According to HSE06, MgSiNSb in P3m1, trigonal (uniaxial strain ε = +1% along [0001]) has a calculated band gap of 0.75 eV.

According to PBE0@PBE, LiNbN2 in R-3m, rhombohedral has a calculated band gap of 2.61 eV.

At the HSE06@PBE level, Ga2AlBAs4 in Pm, monoclinic shows a calculated band gap of 0.77 eV.

According to PBEsol0, ordered In0.25Al0.75P in P3m1, trigonal has a calculated band gap of 2.83 eV.

According to mBJ, ordered Cd0.5Zn0.5S in R3m, rhombohedral has a calculated band gap of 2.84 eV.

According to PBEsol, BiSbO4 in Cmmm (+2.4% uniaxial strain along [010]) has a calculated band gap of 0.88 eV.

In the lab, W0.5Mo0.5S2 (alloy, P63/mmc) shows a band gap of 1.4 eV (photoluminescence at ambient conditions). According to PBE+D3(BJ), ordered W0.5Mo0.5S2 in P-6m2, hexagonal has a calculated band gap of 0.82 eV.

According to PBEsol, HfTi2TaO8 in Imm2, orthorhombic has a calculated band gap of 0.00 eV.

At the GW (G₀W₀@PBE) level, titanium orthosilicate (TiSiO4) in Cmmm, orthorhombic (lattice parameters set to SnSiO4 values) shows a calculated band gap of 2.63 eV.

According to PBE, V3Ti2Ge3 in P6_3/mcm, hexagonal has a calculated band gap of 0.00 eV.

At the PBE level, full-Heusler NbFe2Al in Fm-3m (+1.5% biaxial strain in the (001) plane) shows a calculated band gap of 0.17 eV.

According to PBE, Zr5C2N3 in C2/m (+1.5% uniaxial strain along [100]) has a calculated band gap of 0.00 eV.

At the GLLB-SC level, a two-dimensional structure of cadmium iodide (CdI2) shows a calculated band gap of 3.90 eV.

As measured, unstrained V4GaS8 (cubic lacunar spinel, F-43m) has a band gap of 0.26 eV (single crystal, 300 K, infrared reflectivity). At the PBE level, cubic V4GaS8 (under uniaxial strain of +2.4% in the [001] direction, other dimensions fixed) shows a calculated band gap of 0.00 eV.

Experiment gives unstrained Cd0.5Zn0.5Se (alloy, F-43m) a band gap of 2.1 eV (experimental value quoted from Adachi's 2009 compilation). According to HSE06@PBE, ordered Cd0.5Zn0.5Se in Pmc2_1, orthorhombic (lattice parameters set to CdZnS2 values) has a calculated band gap of 2.16 eV.

According to HSE06+SOC, InAlPAs in Pmm2, orthorhombic has a calculated band gap of 1.76 eV.

At the MS2 level, Cs2PtC2 in P-3m1 shows a calculated band gap of 1.23 eV.

When unstrained Ag2CO3 (monoclinic, P21/m) is measured, the band gap is 2.36 eV (powder, UV-vis diffuse reflectance). At the GW (G₀W₀@PBEsol) level, monoclinic silver carbonate ([100]–[010] shear strain: +3.6%) shows a calculated band gap of 1.81 eV.

As measured, unstrained MnB (Pnma) has a band gap of 0 eV (a metal, no gap). According to PBE, beta-manganese monoboride (uniaxial strain ε = -1% along [100]) has a calculated band gap of 0.00 eV.

According to PBEsol, fluoroperovskite cesium calcium fluoride ((001) biaxial strain, ε∥ = +2%, ε⊥ = 0) has a calculated band gap of 6.88 eV.

According to B3LYP, LiSbS2 in P-3m1, trigonal has a calculated band gap of 2.12 eV.

According to PBE+SOC, TiNb4N5 in Immm has a calculated band gap of 0.00 eV.

According to PBEsol, AuCu2 in I4/mmm, tetragonal (uniaxial strain ε = +1% along [110]) has a calculated band gap of 0.00 eV.

At the HSE06@PBE level, ordered MoSe0.75Te1.25 in Pm, monoclinic shows a calculated band gap of 1.05 eV.